BaSi (Cmcm) / DFT (PBEsol) / density of states N(E) averaged over approximately E_F ± 0.2 eV: 0.364 states/eV per atom
YScInN3 (C2/m), +2.25% shear strain between [010] and [001] / r2SCAN meta-GGA / average nearest-neighbor distance: 2.287 Å / shortest bond length from Sc to its first coordination sphere: 2.249 Å / maximum distance from Sc to its first-shell neighbors: 2.381 Å
ZrGeSi2O8 (P3m1) / rigid-ion Morse (force field) / volume: 21.5 Å³ per atom
Mo3ReS6Se2 (P3m1) / PBE+D3(BJ) / formation energy: -0.78 eV/atom
Zn2SeS (P3m1), P3m1 order with 25% unlike pairs / HSE06@PBE / calculated bandgap energy: 2.56 eV
BaPd2PSb (P4mm) / MACE-MPA-0 (machine-learned potential) / c44: 27.13 GPa
HfTiS4 (P-3m1) / PBE+D3(BJ) / volume: 19.9 Å³ per atom
SrAg2Si2 (I4/mmm), at 4 GPa / DFT (PBE) / volume: 19.5 Å³ per atom [experiment: SrAg2Si2 (I4/mmm) at ambient pressure: volume 20.11 Å³/atom (diffraction)]